- Ir6FeMn3 (space group I4/mmm, #139): r2SCAN meta-GGA (remark: the magnetic order is undecided) largest atomic moment 3.49 μB, magnetisation 0.27 T, size of the spin polarisation at Fermi level 13 %, lead of parallel spins over the best other order -281 meV per magnetic atom
- NbZrI4Br (space group P-1, #2): r2SCAN+D4 (remark: the crystal is unstable) energy to give off solid I 0.85 eV per I atom
- HfMgF6 (space group P312, #149): PBE0 volume 14 Å³ per atom
- HfYSbO6 (space group P-1, #2): r2SCAN meta-GGA formation energy -3.0 eV per atom
- NbO2 (space group P21/c, #14): r2SCAN meta-GGA shear modulus 87 GPa, Young's modulus 232 GPa; vs measured: NbO2 (tetragonal, I41/a): shear modulus 97.19 GPa (296 K, Hill average from single-crystal constants, ultrasonic pulse)
- In2Lu4O9 (space group Pmm2, #25): HSE06 hybrid DFT magnetic moment 0.0 μB per atom
- zinc-blende CdSe (space group F-43m): r2SCAN meta-GGA volume 29 Å³ per atom; vs measured: CdSe (P63mc): volume 28.05 Å³/atom (diffraction)
- TcVF6 (space group P312, #149): r2SCAN+U volume 15 Å³ per atom
- RuNiCo4 (space group P-6, #174): r2SCAN meta-GGA density 9.70 g/cm³, energy above competing phases 106 meV/atom, cohesive energy 4.88 eV/atom, states at Fermi level 1.04 per eV per atom
- SnPt2Li (space group Fm-3m, #225): r2SCAN meta-GGA volume 16 Å³ per atom
- PdFe (space group Fd-3m, #227): r2SCAN meta-GGA volume 14 Å³ per atom
- Ba3La2Sb2Se3 (space group R3m): HSE06 hybrid DFT formation energy -1.9 eV per atom
- Ca2AsH (space group P-3m1): DFT (PBE) density 2.54 g/cm³, energy above competing phases 321 meV/atom, cohesive energy 2.91 eV/atom
- VP2O7 (space group P21/c, #14): PBE+U formation energy -2.5 eV per atom
- Cu2IO6 (space group C2/c, #15): r2SCAN+rVV10 formation energy -0.5 eV per atom
- Fe3Na8S8 (space group C2, #5): r2SCAN meta-GGA volume 21 Å³ per atom